Experimentally, BeSe (adamantine, F-43m) has a band gap of 4.3 eV (300 K).
Task: estimate the HSE06+D3 result for BeSe (space group R3m).
Answer: calculated band gap 3.7 eV

Task: estimate the DFT-HSE06 result for Ra2CeOsO6 (space group P63/mmc).
Answer: calculated band gap 1.3 eV

Q: What does r²SCAN+rVV10 give for CsScTe4 (space group I41/a)?
A: The calculated band gap is 0.5 eV.

Task: estimate the DFT-r2SCAN result for Ti7Ta2Pd11 (space group P4mm) (no spin).
Answer: calculated band gap 0.0 eV

Q: What does DFT-HSE06 give for SrPoO3 (space group R-3)?
A: The calculated band gap is 4.0 eV.

In experiments on GaAlO3 (alloy, R-3c), the band gap is 6.45 eV (film, XPS energy-loss onset).
Task: estimate the DFT-HSE06 result for GaAlO3 (space group R3c).
Answer: calculated band gap 5.9 eV

Q: What does DD-r²SCANH with spin-orbit coupling give for BeGaAsTe (space group P2221)?
A: The calculated band gap is 2.1 eV.

Q: What does DFT-r2SCAN give for SrScHf2N4 (space group Imma)?
A: The calculated band gap is 0.0 eV.

Task: estimate the evGW0 result for antifluorite Na2O.
Answer: calculated band gap 4.9 eV

Q: What does DFT-HSE06 give for PdZn15P32 (space group P1)?
A: The calculated band gap is 0.5 eV.

Q: What does DFT-HSE06 give for Zn2PI (space group I-42d)?
A: The calculated band gap is 2.8 eV.

In the lab, Ni2NbSn (Fm-3m) shows a band gap of 0 eV (a metal, no gap).
Task: estimate the r²SCAN+rVV10 result for Heusler Ni2NbSn.
Answer: calculated band gap 0.0 eV

Q: What does DFT-r2SCAN give for Dy15H4O15F11 (space group Cm) (remark: 4f levels left out)?
A: The calculated band gap is 4.7 eV.

When PbCrO4 (P21/c) is measured, the band gap is 2.3 eV (monazite, monoclinic P21/n, optical absorption).
Task: estimate the G0W0 with spin-orbit coupling result for PbCrO4 (space group P21/c).
Answer: calculated band gap 3.4 eV

Q: What does DD-r²SCANH with spin-orbit coupling give for BaGa2Te4 (space group Cccm)?
A: The calculated band gap is 1.2 eV.

Q: What does DFT-r2SCAN give for LiBaAs (space group P-6m2)?
A: The calculated band gap is 1.0 eV.